DFT results

[DFT (PBEsol)] LiO (P42/mnm), -1% biaxial strain in the (001) plane (remark: without LO-TO splitting): highest phonon wavenumber at q = 0 (without LO–TO splitting) = 882 cm⁻¹ [measured: unstrained LiO (P63/mmc): highest zone-centre phonon 790 cm⁻¹ (powder, Raman)]
[HSE06 hybrid DFT] hexagonal ZrCuIn (P6_3mc, #186), keeping the ZrAuIn lattice (remark: without LO-TO splitting): highest phonon wavenumber at q = 0 (without LO–TO splitting) = 176 cm⁻¹